Formula & Symmetry & System & Theory & Remark & top zone-centre optical mode [cm-1] & experiment \\
\hline
rock-salt HfN & Fm-3m & - & DFT-LDA & without LO-TO splitting & 522 & - \\
B$_{3}$Sb$_{2}$As & Imm2, no. 44 & ε$_{biax}$ = +0.75% in the (001) plane & DFT (PBEsol) & without LO-TO splitting & 661 & - \\
Cd$_{2}$HgS$_{3}$ & I$\bar{4}$m2, no. 119 & ε$_{biax}$ = -2% in the (001) plane & PET-OMat-S+D3(BJ) (machine-learned potential) & without LO-TO splitting & 289 & - \\
WC-type MoN & P-6m2 & -3% biaxial strain in the (0001) plane & PET-OMat-S (machine-learned potential) & without LO-TO splitting & 463 & - \\
CaPb$_{3}$ & Pm$\bar{3}$m, no. 221 & - & PET-OMat-S (machine-learned potential) & without LO-TO splitting & 142 & - \\
CaZnO$_{2}$ & P$\bar{6}$m2, no. 187 & - & MACE-MPA-0 (machine-learned potential) & without LO-TO splitting & 484 & - \\
MgCdZnO3 & P3m1 & +4.5% uniaxial strain along [0001] & DFT (PBE) & without LO-TO splitting & 538 & - \\
SnSi$_{2}$O$_{6}$ & C222, no. 21 & - & DFT (PBEsol) & without LO-TO splitting & 1165 & - \\
B32 LiAl & - & ε$_{biax}$ = -0.75% in the (001) plane & SevenNet-l3i5 (machine-learned potential) & without LO-TO splitting & 380 & - \\
Cu$_{2}$CoNi & I$\bar{4}$m2, no. 119 & - & PET-OMat-S (machine-learned potential) & without LO-TO splitting & 271 & - \\
CuInS$_{2}$ & Pmn2$_{1}$, no. 31 & - & PET-MAD-S 1.6 (machine-learned potential) & without LO-TO splitting & 355 & CuInS2 (I-42d): highest zone-centre phonon = 328 cm⁻¹ (infrared spectroscopy) \\
Mg$_{2}$Hg$_{2}$SeTe$_{3}$ & Cm, no. 8 & - & PET-OMAD-S (machine-learned potential) & without LO-TO splitting & 269 & - \\
AuCd & Pm$\bar{3}$m, no. 221 & constrained to the AuZn lattice & PET-OMat-S (machine-learned potential) & without LO-TO splitting & 180 & - \\
A7 Sb & - & (0001) plane strained biaxially by +2%, remaining dimensions unchanged & SevenNet-0 (machine-learned potential) & without LO-TO splitting & 131 & unstrained Sb (rhombohedral beta-antimony, R-3m): highest zone-centre phonon = 150.1 cm⁻¹ (Raman microscopy) \\
MgCu$_{2}$ & Fd$\bar{3}$m, no. 227 & - & EAM (force field) & without LO-TO splitting & 286 & - \\
Bi$_{2}$InGaO$_{6}$ & P$\bar{6}$m2, no. 187 & - & SevenNet-0+D3(BJ) (machine-learned potential) & without LO-TO splitting & 609 & - \\
Fe$_{2}$Pt$_{2}$PdNi & Cm, no. 8 & - & PET-OMat-S (machine-learned potential) & without LO-TO splitting & 254 & - \\
wurtzite GaAs & P6$_{3}$mc, no. 186 & ε$_{biax}$ = -1.2% in the (0001) plane & PBE+D3(BJ) & without LO-TO splitting & 276 & GaAs (P63mc): highest zone-centre phonon = 267 cm⁻¹ (nanostructure, Raman scattering at room temperature) \\
zinc-blende GaSb & F-43m & +0.8% biaxial strain in the (110) plane & MACE-MPA-0+D3(BJ) (machine-learned potential) & without LO-TO splitting & 207 & unstrained GaSb (zinc blende, F-43m): highest zone-centre phonon = 225.6 cm⁻¹ (Raman scattering) \\
Lu$_{2}$Ge$_{2}$O$_{5}$ & P$\bar{3}$m1, no. 164 & - & rVV10 & without LO-TO splitting & 473 & - \\
NbSnBi & Cc, no. 9 & - & PET-OMat-S (machine-learned potential) & without LO-TO splitting & 204 & - \\
MoPtSi & I4mm & - & PET-OMAD-S (machine-learned potential) & without LO-TO splitting & 327 & - \\
NbV$_{4}$Mo & F$\bar{4}$3m, no. 216 & - & PET-OMAD-S (machine-learned potential) & without LO-TO splitting & 405 & - \\
cubic Ag$_{2}$O & Pn$\bar{3}$m, no. 224 & ε$_{biax}$ = -1.5% in the (001) plane & PET-OMat-S (machine-learned potential) & without LO-TO splitting & 529 & unstrained Ag2O (Pn-3m): highest zone-centre phonon = 540 cm⁻¹ (powder, 300 K, far-infrared absorption) \\